DFT results

Compound; Space group; Case; measured; Method; Remark; Result
orthorhombic Al3Pd5; Pbam; neutral Pd vacancy defect (next to 5 Al and 7 Pd), supercell size: 32 atoms, chemical potential limit: Al-rich; -; PBEsol; -; formation energy 0.4 eV
orthorhombic WNbS4; Pmma; -; -; rev-vdW-DF2; doubtful; DOS within ~0.4 eV of E_F 0.434 states/eV per atom
rhombohedral InHg2AgY4(11-20) surface; R-3m; t_film = 5.2 Å; -; r²SCAN; doubtful; DOS within ~0.2 eV of E_F 1.133 states/eV per atom
CsGdCdTe3; Cmcm; Bi substituting for Te (3-fold site), 1 in 18; -; PBEsol; -; "net spin magnetic moment per cell 41 μ_B; max. atomic spin moment m_s 6.905 μ_B"
monoclinic NiRuGe2(100) surface; P2_1; t_film = 14.3 Å; -; PBE+rVV10L; -; calculated E_gap 0.0 eV
tetragonal SiGe5N8; I-4; -; -; PBEsol; -; K_0 205 GPa
cubic K4Br3Cl; Pm-3m; -; -; PBEsol; -; "highest Γ-point phonon frequency of the simulation cell 131.3 1/cm; mixing energy relative to KCl and KBr in the Fm-3m structure 6.588 meV per atom"
tetragonal TaTiO4(110) surface; I4_1md; t_film = 7.1 Å; -; PBE; -; "mean nearest-neighbour distance 1.912 Å; vertical distance between the film's topmost and bottommost nuclei 6.756 Å; smallest interatomic separation 1.848 Å"
monoclinic Zn5CdSe5Te; Cm; -; -; r²SCAN+D3(BJ)-ATM; -; "calculated widest gap in the density of states around E_F 1.468 eV; calculated ε(lowest unoccupied) − ε(highest occupied) 1.468 eV"
tetragonal TiZrHf2O8; I-4; La-on-Zr substitution, substituted fraction x = 1/4; -; PBE; doubtful: the moment doesn't fit the electron count, so bands are partly filled on this k-mesh; "net spin magnetic moment per cell 0.599 μ_B; max. atomic spin moment m_s 0.034 μ_B"
hexagonal HfC (hafnium carbide); P6_3mc; (11-20) slab, t_film = 5.7 Å; -; LDA; -; E_vac − E_VBM 3.4 eV
orthorhombic LiSi2N3(110) surface; Cmc2_1; t_film = 9.1 Å; -; PET-OMat-S (machine-learned potential); -; surface energy γ 1.6 J m⁻²
monoclinic CoRh(001) surface; C2/m; t_film = 3.9 Å; -; r²SCAN; doubtful: it includes the strain energy of another functional's geometry; surface energy γ 2.2 J m⁻²
monoclinic AlInCu2O4; C2/m; neutral H interstitial, biaxial ε_∥ = -0.5%, (001) plane in the ordered lattice's basis, cell size 32 atoms; -; PBE; doubtful; calculated widest gap in the density of states around E_F 0.325 eV
orthorhombic SnGeSi4; Imm2; -; -; SevenNet-l3i5 (machine-learned potential); -; volume 23 Å³ per atom
rhombohedral Al3Ga2As4Sb(11-20) surface; R3m; t_film = 4.1 Å; -; optB88-vdW; doubtful: it includes the strain energy of another functional's geometry; surface energy γ 0.6 J m⁻²
zinc blende indium phosphide(110) surface; -; t_film = 4.2 Å; electron affinity = 4.4 eV ((110) face, derived from the photoelectric threshold); PBE; -; CBM depth below vacuum 3.6 eV
M'-type yttrium tantalate; -; -; optical gap = 5.1 eV (at an unstated temperature, from absorption and luminescence, on a powder); HSE06@PBE; -; calculated E_gap 5.9 eV
rhombohedral HgMgS2(11-20) surface; R3m; t_film = 4.1 Å; -; PBE; -; "mean nearest-neighbour distance 2.397 Å; vertical distance between the film's topmost and bottommost nuclei 2.064 Å; smallest interatomic separation 2.389 Å"
MnFePdNi; Ama2; (100) surface, 6.5 Å film; -; PBE; -; surface energy γ 1.5 J m⁻²
monoclinic BiSbS3; Cm; -; -; rev-vdW-DF2; -; formation enthalpy -0.4 eV/atom
cubic NiFeV6; Pm-3; Ga-on-Fe substitution, substituted fraction x = 1/4; -; revTPSS; -; DOS within ~0.4 eV of E_F 1.105 states/eV per atom
rhombohedral ZrHf4N5; R-3m; neutral N vacancy defect (site 1 of 3), 30 atoms per supercell, pure elements as reference; -; AM05; doubtful: it includes the strain energy of another functional's geometry; formation energy 3.7 eV
HfZr3Se8; -; Cl-on-Se substitution (site 2 of 6) in a sheet, substituted fraction x = 1/24; -; LDA; doubtful; E_vac − E_F 5.0 eV
orthorhombic SnGe4Si(010) surface; Imm2; 6.2 Å thick hydrogen-passivated film; -; PBE; doubtful: it includes the strain energy of another functional's geometry; surface formation energy with respect to the bulk and H2 molecules 0.321 J m⁻²
TaCuAl10; P-1; neutral Al vacancy (next to 10 Al, 1 Cu and 1 Ta), 36-atom cell; -; PBE; -; DOS within ~0.4 eV of E_F 0.383 states/eV per atom
monoclinic AlPt2Mg(001) surface; P2_1; t_film = 14.9 Å; -; r²SCAN+rVV10; doubtful: it includes the strain energy of another functional's geometry; surface energy γ 1.5 J m⁻²
Ti2AgIn; P4mm; neutral Ag vacancy, 32-atom cell, from the pure elements; -; LDA; -; formation energy 1.1 eV
orthorhombic Cu2AgPt(110) surface; Pmm2; t_film = 6.6 Å; -; PBEsol; doubtful; DOS within ~0.2 eV of E_F 0.382 states/eV per atom
VWN2; Imm2; (100) surface, 5.7 Å film; -; r²SCAN; doubtful: it includes the strain energy of another functional's geometry; surface energy γ 2.9 J m⁻²
orthorhombic SiO2 (silica); Ima2; neutral O vacancy defect (site 3 of 3), supercell size: 48 atoms, chemical potential limit: O-rich; -; SevenNet-l3i5 (machine-learned potential); -; formation energy 5.4 eV
tetragonal Al2CuRu; P4/mmm; Sn-on-Al substitution, substituted fraction x = 1/16; -; PBEsol; -; "lattice parameter along the a axis 3.052 Å; lattice parameter c 5.699 Å; doped-site bond distance d_avg, averaged over the 14 nearest neighbours 2.818 Å; ΔV/V (per-atom volumes) 1.699 %"